Calculated properties

- ZnPtNiSc (space group F-43m): r²SCAN interband part of Im ε(ω) at a photon energy of 3 eV 10, interband part of Im ε(ω) at a photon energy of 5 eV 9.3
- Sr2AgAu4Si3 (space group P-4m2): r²SCAN computed energy gap 0.00 eV
- PdAg2F7 (space group C2/c): r²SCAN electric field gradient V_zz at Ag 3.59 ×10²¹ V/m², η of the EFG at Ag 0.59
- Cu2Mg2(PO4)2(OH)2·5H2O (space group C2/c): r2SCAN+rVV10 atomic volume 8.7 Å³/atom; vs experimental value: volume = 8.86 Å³/atom (diffraction)
- C12H24Cl2CuMn2N4O8 (space group P-1): r2SCAN+rVV10 stiffness coefficient c24 -1.5 GPa, stiffness coefficient c25 -2.2 GPa, stiffness coefficient c26 -2.5 GPa, stiffness coefficient c34 2.3 GPa, stiffness coefficient c35 -4.0 GPa, stiffness coefficient c36 -1.5 GPa
- PtNi3Ge4 (space group Pm): r²SCAN density of states at the Fermi energy including spin-orbit interaction 0.32 per eV per atom
- C10H12BrNO3 (space group P21): r2SCAN+rVV10 valence-band separation E_v1 − E_v2 0.00 eV
- Fr2Pb2Ge2O7 (space group P-3m1): HSE computed minimum direct energy gap 4.52 eV, computed E_g (with SOC) 4.34 eV, computed SOC-corrected minimum direct gap 4.45 eV
- NpNa5O4 (space group C2/m): r2SCAN+U Np 6d orbital occupancy per atom 1.6, occupied Np 6d band center relative to the valence band maximum -3.95 eV, Np 5f orbital occupancy per atom 3.8, occupied Np 5f band center relative to the valence band maximum -1.18 eV, O 2p orbital occupancy per atom 5.0, occupied O 2p band center relative to the valence band maximum -3.13 eV
- PdNiCsF5 (space group Imma): HSE maximum absolute site-projected moment within Ni spheres 1.76 μB
- ZrSrN2 (space group R-3m): r²SCAN stiffness coefficient c11 326 GPa, stiffness coefficient c12 84.9 GPa, stiffness coefficient c13 72.3 GPa, stiffness coefficient c33 350 GPa, stiffness coefficient c44 105 GPa, stiffness coefficient c14 9.6 GPa
- Ga2AuCu2 (space group C2/m): r²SCAN lightness in the CIE L*a*b* color space 87, a* value 0.00, b* (CIELAB color) 4, CIE 1976 a,b chroma 4
- Sr5SiSb2 (space group Pnma): r2SCAN+rVV10 electric field gradient V_zz at Si 2.93 ×10²¹ V/m², η of the EFG at Si 0.80, electric field gradient V_zz at Sb 4.74 ×10²¹ V/m², η of the EFG at Sb 0.92, absolute value of eQV_zz/h at the antimony nucleus 62.3 MHz, highest ν_NQR(Sb) 16.7 MHz
- C11H15AgCl2N2O6S (space group P2_1): r2SCAN+rVV10 average Bader charge of Ag 0.64 e, average Bader charge of C 0.14 e, average Bader charge of O -1.33 e, average Bader charge of N -1.30 e, average Bader charge of H 0.36 e, average Bader charge of S 3.42 e
- CrMn2Ni (space group P4/mmm): r²SCAN average Bader charge of Cr 0.20 e, average Bader charge of Mn 0.24 e, average Bader charge of Ni -0.68 e
- Nb6PbCs2Cl18 (space group R-3): r2SCAN+rVV10 valence-band separation E_v1 − E_v2 0.88 eV
- RbSrBiBr6 (space group P-31c): r2SCAN + SOC energy separation of the spin-split valence bands 0.00 meV, valence-band spin-splitting strength α_v 0.00 eV Å, spin splitting of the conduction band 0.00 meV, spin-splitting coefficient α for conduction electrons 0.00 eV Å
- PdCaSi2 (space group Immm): r²SCAN Ca 3d projected DOS at the Fermi level (states/eV per Ca atom) 0.30, Pd 4d projected DOS at the Fermi level (states/eV per Pd atom) 0.14, Si 3p projected DOS at the Fermi level (states/eV per Si atom) 0.32
- AgCu2 (space group I4/mmm): r²SCAN atomic volume 13.4 Å³/atom
- Ru6FeTa5 (space group Immm): r²SCAN relative change in magnetic moment per unit volumetric strain, (dM/M)/(dV/V) 1.46, bulk modulus under hydrostatic loading 259 GPa
- Sr3Ni3Zn (space group Cmcm): r²SCAN ε_1 at 633 nm -2.9, Im(ε) at 633 nm 15
- PdCs2I3Br (space group Amm2): r2SCAN+rVV10 density-of-states mass of conduction electrons 1.3 m0, N_c at 300 K 3.9e+19 per cm³, gap to the next-higher conduction band 3.48 eV, effective hole mass 1.4 m0, density of states effective mass of holes 2.1 m0, valence band effective density of states N_v at 300 K 7.8e+19 per cm³
- VCa3Cl8 (space group R-3m): r2SCAN+U+rVV10 mean Ca Bader volume 13.1 Å3, mean V Bader volume 11.9 Å3, mean Cl Bader volume 32.2 Å3
- Zn3Pt2La (space group P6/mmm): r²SCAN Zn 3d orbital occupancy per atom 10, DOS-weighted average of E − E_F over occupied Zn 3d states -7.49 eV
- Mn12Yb2P7 (space group P-6): r²SCAN N(E_F) 0.54 per eV per atom
- palladium diphosphide (space group Pa-3): r²SCAN bulk modulus B 152 GPa
- AuAg2Pd (space group F-43m): r²SCAN lightness in the CIE L*a*b* color space 79, a* value 3, b* (CIELAB color) 1, CIE 1976 a,b chroma 4
- SrMgAgGe2 (space group I-4m2): r²SCAN smallest germanium–germanium separation d_min 2.49 Å, NN Ag–Ge separation 2.72 Å, NN Mg–Ge separation 2.72 Å, NN Sr–Ge separation 3.36 Å
- Al4Mn2Sc (space group I4/mmm): r²SCAN electric field gradient V_zz at Sc 1.05 ×10²¹ V/m², η of the EFG at Sc 0.07, absolute value of eQV_zz/h at the scandium nucleus 5.61 MHz, highest ν_NQR(Sc) 1.20 MHz, electric field gradient V_zz at Mn -7.02 ×10²¹ V/m², η of the EFG at Mn 0.04
- Bi2NdLi3 (space group P-3m1): r²SCAN interband part of Im ε(ω) at a photon energy of 0.5 eV 0.26, interband part of Im ε(ω) at a photon energy of 0.75 eV 0.07, interband part of Im ε(ω) at a photon energy of 1 eV 4.5, interband part of Im ε(ω) at a photon energy of 1.25 eV 9.5, interband part of Im ε(ω) at a photon energy of 1.5 eV 18, interband part of Im ε(ω) at a photon energy of 2 eV 14
- Ga2Au2Ba3 (space group Immm): r²SCAN resistivity–mean free path product along the worst axis 34.6 ×10⁻¹⁶ Ω m²
- melilite-type V2CoK2O7: r2SCAN+U band gap pressure coefficient -27.0 meV/GPa, computed bandgap volume deformation potential α_V 1.07 eV, computed hydrostatic deformation potential of the lowest direct gap (dE/d ln V) 1.00 eV, relative change in magnetic moment per unit volumetric strain, (dM/M)/(dV/V) 0.00, bulk modulus under hydrostatic loading 39.6 GPa